First-principles data

Q: What does DFT-PBEsol give for In8Ge3 [C2/m]?
A: The lattice constant a is 9.890 Å, the lattice constant b is 4.710 Å, the lattice constant c is 11.55 Å, the density is 7.284 g/cm³, the mean distance to the nearest neighbour is 3.072 Å and the β of the conventional cell is 105.6 °.

As measured, unstrained Pt (Fm-3m) has a band gap of 0 eV (a metal, no gap).
Q: What does DFT-HSE06 give for platinum (-3.6% axial strain in the [001] direction)?
A: The calculated band gap is 0.00 eV.

Q: What does HSE06+D3(BJ) give for C2H5N3O3 [Cc] (at 4 GPa)?
A: The calculated band gap is 4.56 eV.

Task: estimate the DFT-PBEsol result for Pd2In3 [P-3m1] (-1.2% biaxial strain in the (0001) plane).
Answer: volume 19.3 Å³ per atom